Computed values

crystal	symmetry	system	method	remark	ionization energy [eV]	measured
zinc-blende ZnSe	-	(110)-oriented surface, thickness t = 15.9 Å	PBE	-	5.85	ionisation energy = 6.82 eV ((110) face, photothreshold)
LaH3	Fm-3m	(110) surface, 9.7 Å film	PBE	-	2.27	-
antimony telluride	R-3m, rhombohedral	atomically thin sheet, layer count 2	LDA	-	4.71	-
HfSn2Se6	C2/m, monoclinic	atomically thin sheet, 1-layer	PBE+D3(BJ)	-	5.81	-
Ga4Se3S	-	neutral S vacancy in a sheet, 32-atom cell	r2SCAN	doubtful	5.76	-
LaCuO2	-	(11-20) slab, thickness ≈ 8 Å, In substituted for the outermost La	PBEsol+D3(BJ)	-	5.02	-
α-V2O5	Pmmn	sheet, 2 layers	HSE06	-	9.83	-
InGaO3	R3c, rhombohedral	(11-20)-oriented surface, thickness t = 7.9 Å	PBEsol	-	6.94	-
HfSeS	Cm, monoclinic	atomically thin sheet, layer count 2	PBE+D3(BJ)	-	5.82	-
Al2SeS	P3m1, trigonal	atomically thin sheet, 1-layer	r2SCAN+D3(BJ)	-	6.31	-
hafnium titanate	I-4m2, tetragonal	(100)-oriented surface, thickness t = 5.8 Å	PBE+U	doubtful: the cells may differ in a second way, such as a distortion that only some of them made, so their differences needn't come from the stated change	6.44	-
4H-gallium selenide	-	atomically thin sheet, 1-layer	rev-vdW-DF2	-	6.02	GaSe (phase not stated): ionisation energy = 5.4 eV
ScSb3STe5	-	atomically thin sheet	PBE	doubtful	4.64	-
Cd2SSe	R3m, rhombohedral	(11-20)-oriented surface, thickness t = 4.2 Å	PBE	-	5.80	-
LiCuS	P63/mmc, hexagonal	(11-20)-oriented surface, thickness t = 5.8 Å	PBE	-	5.30	-
ScYN2	P4/mmm, tetragonal	(110)-oriented surface, thickness t = 9.5 Å	PBE	-	3.15	-
scandium(III) sulfide	C2/m, monoclinic	(010)-oriented surface, thickness t = 10.9 Å	r2SCAN+rVV10	-	5.81	-
zinc-blende boron phosphide	-	(110)-oriented surface, thickness t = 6.4 Å	SCAN	-	5.97	-
thortveitite (scandium disilicate)	C2/m, monoclinic	(110)-oriented surface, thickness t = 10.3 Å	LDA	-	7.50	-
GeBi2Te4	R-3m, rhombohedral	atomically thin sheet, 1-layer	vdW-DF-cx	-	5.21	-
β-Sn3N4	P63/m	(0001) surface, 3.4 Å film	PBEsol	-	6.13	Sn3N4 (Fd-3m): ionisation energy = 5.9 eV (film)
GeSiC2	R3m, rhombohedral	(11-20)-oriented surface, H-terminated 9.5 Å slab	PBEsol	-	4.76	-
WMoTe4	Pmma, orthorhombic	atomically thin sheet, layer count 2	rev-vdW-DF2	-	4.97	-
cubic germanium telluride	Fm-3m, cubic	(100)-oriented surface, thickness t = 6.0 Å	LDA	-	4.28	-
hafnium diselenide	-	atomically thin sheet	PBEsol	-	5.46	-
ScInAlN3	P3m1, trigonal	(11-20)-oriented surface, thickness t = 9.4 Å	PBEsol	-	4.24	-
wolframite-type scandium niobate	P2/c, monoclinic	(001)-oriented surface, thickness t = 10.1 Å	PBE	-	6.74	-
SnPtS4	P2/m	sheet, 3 layers	HSE06@PBE	-	6.53	-
3R-MoSSe	-	atomically thin sheet, layer count 3	HSE06@PBE	doubtful	6.00	-
zinc silicate	I-42d, tetragonal	(110)-oriented surface, thickness t = 7.5 Å	PBEsol	-	7.67	-
PbSnI2Br2	-	atomically thin sheet	HSEsol	-	6.85	-
Nb2W3S5Se5	Cm, monoclinic	atomically thin sheet, 1-layer	PBE+D3(BJ)	doubtful	5.52	-